Computed values

| compound | space group | system | lab value | theory | remark | result |
|---|---|---|---|---|---|---|
| Hg6S5Se | P3m1 | - | - | DFT-PBE | doubtful: it includes the strain energy of another functional's geometry | E_form -0.18 eV atom⁻¹ |
| monoclinic ordered Si0.5Ge0.125Sn0.375 | #3 | - | - | PET-OMat-S (machine-learned potential) | - | lowest zone-center optical phonon frequency (negative if imaginary) 49.37 cm^-1 |
| Ti3Sn | Pm-3m | -1.5% uniaxial strain along [001] | - | SCAN | - | computed VBM–CBM gap 0.00 eV |
| trigonal Sn2CdTe3 | #164 | in the unit cell of Sn2GeTe3 | - | DFT-PBEsol | doubtful | N(E) within ~0.2 eV of E_F 0.117 states/eV per atom |
| trigonal WNbS2Te2 | #156 | -1% [11-20] uniaxial strain | - | rVV10 | - | electronic DOS g(E_F) 0.851 states/eV per atom; E_strained − E_unstrained 0.955 meV/atom; tension-positive uniaxial stress -1.311 GPa |
| monoclinic ordered Sn0.25Ge0.75S | #6 | in the unit cell of SnGe3Se4 | - | rev-vdW-DF2 | - | mean nearest-neighbour distance 2.475 Å; average S-site bond length (3 nearest neighbors) 2.551 Å |
| AlCu | P4/mmm | -2.25% uniaxial strain along [110] | - | PET-OMat-S (machine-learned potential) | - | lowest zone-center optical phonon frequency (negative if imaginary) 200.7 cm^-1 |
| hexagonal LuGaO3 | #194 | -0.8% biaxial strain parallel to (11-20) | - | DFT-PBE | doubtful | E_strained − E_unstrained 1.393 meV/atom |
| LuLaTe6 | - | 2D sheet, biaxial strain ε_∥ = -0.75% | - | DFT-PBE | - | E_strained − E_unstrained 1.391 meV/atom; mean normal membrane stress (tension positive) -1.401 N/m |
| Sr2HfSnO6 | P4/mmm | - | - | HSE06@PBE | - | computed lowest direct bandgap 5.098 eV |
| cubic Sr2ZrFeO6 | #225 | - | - | PET-OMat-S (machine-learned potential) | - | cell volume per atom 13.1 Å^3/atom |
| hexagonal Ti4CdSnC2 | #187 | - | - | SevenNet-l3i5 (machine-learned potential) | - | second-order elastic constant C44 43.69 GPa |
| rhombohedral antimony trichloride (SbCl3) | #148 | at a pressure of 1 GPa | - | optB88-vdW | - | average electron effective mass 1.11 m_0 |
| trigonal ordered Hg0.5Zn0.5S | #156 | - | - | MACE-MPA-0+D3(BJ) (machine-learned potential) | - | compression modulus 63 GPa |
| orthorhombic Hf2Au3Ga3 | #38 | -0.8% [001] uniaxial strain | - | DFT-PBEsol | - | N(E) within ~0.2 eV of E_F 0.506 states/eV per atom; E_strained − E_unstrained 0.403 meV/atom; tension-positive uniaxial stress -0.866 GPa |
| rhombohedral LiBiTi2O6 | #146 | +1% biaxial strain parallel to (0001) | - | DFT-PBE | - | hole effective mass (harmonic mean over directions) 2.176 m_0 |
| tetragonal tungsten trisulfide (WS3) | #130 | - | - | PBE+D3(BJ) | - | structural energy difference relative to the P4/nmm form -286.0 meV/atom |
| tetragonal Sr2FeTaO6 | #123 | - | Sr2FeTaO6 (P21/c): volume = 12.57 Å³/atom (diffraction) | DFT-PBEsol | - | cell volume per atom 12.3 Å^3/atom |
| Cu5NiSn2 | Pm | -0.8% uniaxial strain along [001] | - | PET-OMat-S (machine-learned potential) | - | E_strained − E_unstrained 0.336 meV/atom; tension-positive uniaxial stress -1.008 GPa |
| hexagonal aluminum monoxycarbide (Al2CO) | #187 | at a pressure of 9 GPa | - | DFT-PBEsol | - | relative volume variation -4.503 % |
| monoclinic tantalum ditelluride | #12 | -4.5% [100] uniaxial strain | unstrained TaTe2 (C2/m): band gap = 0 eV (metallic, no gap) | DFT-r2SCAN | - | computed VBM–CBM gap 0.00 eV |
| orthorhombic ordered Ta5Ge1.5Si1.5 | #42 | - | - | MACE-MPA-0 (machine-learned potential) | - | E_form -0.47 eV atom⁻¹ |
| tetragonal LiLaMo2O8 | #82 | at a pressure of 8 GPa | - | LAK | doubtful | average electron effective mass 4.82 m_0 |
| L12 Pt3Ga | - | - | formation enthalpy = -165 kJ/mol (powder, direct synthesis calorimetry at 1373 K) | PBE+rVV10L | - | E_form -0.44 eV atom⁻¹ |